Simulation summary

formula	space group	case	method	remark	result	measured
V3Fe2Si	Fd-3m, no. 227	-	PBE	-	mean atomic volume 12 Å3/atom	-
HfZr2GeO8	P-4m2, no. 115	pressure: 5 GPa	PBE	-	effective mass of electrons 0.36 mₑ	-
HfMo4CN4	Imm2	-	PBEsol	-	D_calc 10.02 g/cm3; mean NN distance 2.134 Å; lattice parameter along the a axis 3.021 Å; unit-cell parameter b 4.228 Å; cell parameter along the c axis 16.36 Å; mean distance d_avg of the 6 nearest atoms from the Mo site 2.216 Å	-
PtPdSi2	Pmc2_1, no. 26	+0.75% axial strain in the [010] direction	PBE	-	lattice parameter along the a axis 3.538 Å; unit-cell parameter b 6.126 Å; cell parameter along the c axis 5.629 Å; D_calc 9.737 g/cm3; mean NN distance 2.449 Å; minimum first-shell distance around Si 2.429 Å	-
wurtzite tin carbide	-	(0001) biaxial strain, ε = +1.5%	PBE	-	hole effective mass m_h* harmonically averaged over directions 0.173 mₑ; strain energy E_s 6.485 meV/atom; half-trace of the in-plane stress tensor (compression negative) 4.270 GPa	-
Ni6As2P	P-6, no. 174	(0001) biaxial strain, ε = +2.25%	r²SCAN+rVV10	doubtful: the k-mesh, or the interpolation on it, may be too coarse	mean density of states in a window of roughly ±0.2 eV centred on E_F 0.614 states/eV per atom	-
alpha-tungsten	-	-	PET-OMat-S (machine-learned potential)	-	mean atomic volume 16 Å3/atom	volume = 15.85 Å³/atom (diffraction)
h-boron nitride	P6_3/mmc, no. 194	-	r²SCAN+rVV10	-	lattice parameter along the a axis 2.501 Å; cell parameter along the c axis 6.532 Å; D_calc 2.329 g/cm3; mean NN distance 1.444 Å; minimum first-shell distance around B 1.444 Å; largest B–ligand distance in the first coordination shell 1.444 Å	a = 2.51, c = 6.69 Å (hexagonal, graphite type, 298 K), density = 2.18 g/cm³ (hexagonal (h-BN))
Ga4Al2PAs5	P3m1, no. 156	-	MACE-MPA-0 (machine-learned potential)	-	ΔE_f -0.4 eV/atom	-
hexagonal InGaO3	-	pressure: 1.5 GPa	PBE	-	hole effective mass m_h* harmonically averaged over directions 1.531 mₑ	-
Zn2Cd2HgSe5	P3m1	-	PBE	-	ΔE_f -0.5 eV/atom	-
CoCuAl2	P4/mmm, no. 123	pressure: 4 GPa	PBE	-	lattice parameter along the a axis 2.871 Å; cell parameter along the c axis 5.906 Å; D_calc 6.019 g/cm3; mean NN distance 2.485 Å; minimum first-shell distance around Co 2.458 Å; largest Co–ligand distance in the first coordination shell 2.458 Å	-
PdNiGeSi	Pmn21	+3% biaxial strain in the (001) plane	PBE	-	lattice parameter along the a axis 3.581 Å; unit-cell parameter b 5.702 Å; cell parameter along the c axis 5.833 Å; D_calc 7.414 g/cm3; mean NN distance 2.407 Å; minimum first-shell distance around Pd 2.364 Å	-
CoCrSi2	P2_1, no. 4	-	PBE	-	magnetization M 0.2 μ_B/atom	-
titanium dioxide	P3_221, no. 154	(11-20) biaxial strain, ε = -2.4%	r2SCAN	doubtful	effective mass of electrons 1.51 mₑ	unstrained TiO2 (anatase, I41/amd): electron mass = 1 m_e (single crystal)
K2AuAlI6	P4/mmm, no. 123	pressure: 2 GPa	WC	-	mean atomic volume 35 Å3/atom	-
Ag3Au3Sb2	R3m	at 4 GPa	PET-OMat-S (machine-learned potential)	-	mean atomic volume 19 Å3/atom	-
B2NAs	R3m, no. 160	using the B2NP cell parameters	AM05	-	mean density of states in a window of roughly ±0.2 eV centred on E_F 0.084 states/eV per atom	-
TlInSSe	P4/mmm	-	PET-MAD-S 1.6 (machine-learned potential)	-	mean atomic volume 25 Å3/atom	-
Bi2S3	R-3m	-	optB88-vdW	-	mean atomic volume 27 Å3/atom	Bi2S3 (Pnma): volume = 25.36 Å³/atom (diffraction)
AlGaZnO4	R3m	+3% uniaxial strain along [11-20]	PBE	-	strain energy E_s 3.535 meV/atom; uniaxial stress (+ tensile, − compressive) 3.624 GPa	-
Hf2TiCrN4	P2/m	-1.5% biaxial strain in the (100) plane	PBE	-	mean density of states in a window of roughly ±0.2 eV centred on E_F 0.415 states/eV per atom; spin polarization ratio near the Fermi energy -14.37 %; maximum atom-resolved spin moment 1.553 μ_B; strain energy E_s 7.449 meV/atom; half-trace of the in-plane stress tensor (compression negative) -7.466 GPa	-
ZrTaGe2Si2	C2, no. 5	-	PBEsol	-	D_calc 8.258 g/cm3; mean NN distance 2.624 Å; lattice parameter along the a axis 5.007 Å; unit-cell parameter b 8.588 Å; cell parameter along the c axis 5.087 Å; lattice parameter β (conventional cell) 119.5 deg	-
SrCuOTe	Cmcm, no. 63	-	PBEsol	-	mean atomic volume 22 Å3/atom	-
Li3AlAs2Mo2O14	P-1	-	r²SCAN0	-	computed bandgap 5.4 eV	-
Co6TiSiGe5	P6mm, no. 183	+1.5% axial strain in the [0001] direction	PBEsol	-	mean density of states in a window of roughly ±0.4 eV centred on E_F 0.777 states/eV per atom; spin polarization ratio near the Fermi energy -0.80 %; maximum atom-resolved spin moment 0.243 μ_B; strain energy E_s 3.003 meV/atom; uniaxial stress (+ tensile, − compressive) 5.297 GPa	-
Pt2Co2GeSi3	Pm	-	PBEsol	-	mean distance d_avg of the 10 nearest atoms from the Co site 2.510 Å	-
SnGeSi	P3m1, no. 156	-	r2SCAN	-	lattice parameter along the a axis 4.176 Å; cell parameter along the c axis 20.44 Å; D_calc 4.721 g/cm3; mean NN distance 2.484 Å	-
zinc metastannate	R-3, no. 148	using the ZnGeO3 cell parameters	PBE	-	G_VRH 63.67 GPa; VRH Young's modulus 177.6 GPa; elastic tensor component C11 411.2 GPa; elastic tensor component C12 281.9 GPa; elastic tensor component C13 218.8 GPa	-
LaTaO2Te2	R-3m, no. 166	-	SevenNet-l3i5 (machine-learned potential)	-	elastic tensor component C44 26.36 GPa; isotropic Poisson ratio (VRH) 0.381; speed of sound (longitudinal, polycrystalline) 4.308 km/s; v_t (polycrystal) 1.891 km/s; Debye temperature Θ_D from the average sound velocity 231.2 K	-
PbI2	-	sheet	PBEsol	-	ΔE_f -0.8 eV/atom	-
niobium arsenide	Fm-3m, no. 225	-	PET-MAD-S 1.6 (machine-learned potential)	-	total-energy difference E − E_I41md 487.0 meV/atom	-